Calculated properties

monoclinic Pb₅S₂I₆ [C2/m, monoclinic]; r²SCAN+rVV10; volume per atom 36 A^3/atom; vs measured: volume = 35.26 Å³/atom (diffraction)
monoclinic AgC₅N₆H₃ [P2₁/c, monoclinic], uniaxial strain ε = +2.4% along [001]; r2SCAN (remark: without LO-TO splitting); highest phonon wavenumber at q = 0 (without LO–TO splitting) 3189 cm⁻¹
tetragonal Al₄Fe₃Mn [P4/mmm, tetragonal]; HSE06 (remark: doubtful: it relaxed to a cell whose proportions differ from the given one's by over 8%); volume per atom 14 A^3/atom
bcc elemental iron [Im3̄m, cubic], uniaxial strain ε = -2.4% along [111]; PBEsol; orbital moment m_orb of the most strongly magnetic element 0.044 μ_B; energy relative to the unstrained structure 7.668 meV atom⁻¹; uniaxial stress (tension positive) -9.495 GPa